Ge₃Si₁₁ (Imm2, No. 44), pressurized to 3 GPa
functional: Tersoff (force field)
volume: 19.9 Å³/atom

Mn₂Fe₅ (R3̄m, No. 166), uniaxial [0001] strain of +1.5%
functional: DFT-LDA
remark: doubtful
density of states within about 0.2 eV of the Fermi level: 1.744 states/eV per atom

FeI2 (P-3m1), +3% biaxial strain in the (0001) plane
functional: rev-vdW-DF2
density of states within about 0.4 eV of the Fermi level: 1.022 states/eV per atom
largest spin moment on one atom: 3.359 μB
energy relative to the unstrained cell: 10.85 meV/atom
mean in-plane stress, positive in tension: 1.802 GPa
lab value: unstrained FeI2 (P-3m1): ordered moment 3.7 μB (for Fe)

SrRu₂ZrO₆ (Fm3̄m, No. 225)
functional: SevenNet-0 (machine-learned potential)
volume: 12.1 Å³/atom

fluorite CdF₂ (Fm3̄m, No. 225)
functional: GGA-PBEsol
calculated smallest direct gap: 3.429 eV
lab value: smallest direct gap 8.7 eV

InAlPAs (R3m, No. 160)
functional: PET-OMat-S (machine-learned potential)
volume: 24.9 Å³/atom

ordered Si₀.₅Ge₀.₅O₂ (P2₁2₁2, No. 18)
functional: GGA-PBE
formation energy: -2.04 eV/atom

delta′-Ti₂N, (001) plane strained biaxially by +3%
functional: GGA-PBE
volume: 13.2 Å³/atom
lab value: unstrained Ti2N (I41/amd): volume 12.58 Å³/atom (diffraction)